Q: What does PBE+D3(BJ) give for S<sub>2</sub>Se in #5?
A: The unit cell dimension a is 7.142 Å, the unit cell dimension b is 4.295 Å, the lattice parameter c is 9.291 Å, the ρ<sub>calc</sub> is 3.335 g/cm3, the nearest-neighbor distance averaged over all atoms is 2.138 Å and the β (conventional cell) is 90.78 °.

Task: estimate the AM05 result for Ga5InN6 in R3.
Answer: calculated band gap 1.5 eV

Task: estimate the LDA result for Br<sub>4</sub>CdHg in #115 (+1.5% biaxial strain in the (001) plane).
Answer: atomic volume 30 Å³ per atom

Task: estimate the revPBE result for CCrNTi in #8 (+3.6% uniaxial strain along [010]).
Answer: mean density of states in a window of roughly ±0.4 eV centred on E<sub>F</sub> 0.254 states/eV per atom and largest atomic spin magnetic moment 1.941 μ_B

Task: estimate the SevenNet-l3i5 (machine-learned potential) result for ScBi2AlO6 in R3, No. 146.
Answer: K<sub>0</sub> 108 GPa

Q: What does PET-OMat-S (machine-learned potential) give for Si in #221?
A: The atomic volume is 16 Å³ per atom.
When Si (Fd-3m) is measured, the volume is 20.02 Å³/atom (diffraction).

Q: What does PBE+D4 give for KLiSe in #129 (+0.8% uniaxial strain along [100]) (remark: without LO-TO splitting)?
A: The highest Γ-point phonon frequency is 367 cm⁻¹.

Q: What does rigid-ion Morse (force field) give for O<sub>6</sub>SnSr<sub>2</sub>Ti in #99 (remark: doubtful)?
A: The atomic volume is 13 Å³ per atom.

Q: What does EAM (force field) give for awaruite (FeNi<sub>3</sub>) (+2.4% biaxial strain in the (110) plane)?
A: The strain energy E<sub>s</sub> is 20.19 meV atom⁻¹ and the mean in-plane normal stress in the tension-positive convention is 11.70 GPa.

Q: What does LDA give for B<sub>2</sub>NP in #187 (at 1.5 GPa)?
A: The atomic volume is 12 Å³ per atom.

Task: estimate the LDA result for Ag<sub>3</sub>AsCa<sub>3</sub>P<sub>2</sub> in #174.
Answer: calculated band gap 0.0 eV

Q: What does PET-MAD-S 1.6 (machine-learned potential) give for Mg2STe in P3m1?
A: The G<sub>Hill</sub> is 16.51 GPa, the Young's modulus E in the Hill approximation is 44.01 GPa, the C11 is 67.76 GPa, the C12 is 33.97 GPa, the C13 is 29.83 GPa and the C33 is 72.59 GPa.

Task: estimate the SevenNet-l3i5 (machine-learned potential) result for CuPt-ordered AsIn<sub>2</sub>P in #160.
Answer: lowest Γ-point phonon frequency excluding acoustic modes (imaginary reported as negative) 52.42 cm⁻¹

Task: estimate the PBE result for Ge<sub>2</sub>Mg<sub>2</sub>SeTe<sub>3</sub> in #123.
Answer: atomic volume 26 Å³ per atom

Task: estimate the revPBE+D3 result for MgO<sub>2</sub>Zn in #160.
Answer: atomic volume 12 Å³ per atom

Task: estimate the TPSS result for N<sub>2</sub>NbTa in #44 (+3% biaxial strain in the (001) plane).
Answer: calculated lowest direct bandgap 0.411 eV